First-principles data

- ordered Cs0.5Rb0.5Te in #26, +2% biaxial strain in the (001) plane: DFT (PBEsol) volume 41.1 Å³/atom
- CdLaAuGa in #216: HSE06 hybrid DFT volume 22.9 Å³/atom
- Ba2HFCl2 in #115: DFT (PBEsol) volume 22.3 Å³/atom
- Na2MgSnSe4 in I-4, at 1.5 GPa: AM05 volume 27.2 Å³/atom
- rhombohedral WS2, -1.2% biaxial strain in the (0001) plane: GFN1-xTB (tight binding) (remark: doubtful: it relaxed to a cell whose proportions differ from the given one's by over 8%) volume 16.6 Å³/atom [measured: unstrained WS2 (R3m): volume = 17.74 Å³/atom (diffraction)]
- AlInGa4P4Sb2 in #1: PET-OMAD-S (machine-learned potential) volume 23.5 Å³/atom
- CaFe2Si2 in Fmmm: DFT (PBEsol) volume 14.8 Å³/atom
- Sr2BaAl in P4mm: r2SCAN-L volume 44.6 Å³/atom
- ScCdGaAl in Pmmm: r2SCAN+SOC volume 18.4 Å³/atom
- CdMg4STe4 in Imm2: r2SCAN meta-GGA volume 31.7 Å³/atom
- WPd3 in #139: EAM (force field) volume 15.7 Å³/atom
- LaInTe2 in #160: HSE06 hybrid DFT volume 38.1 Å³/atom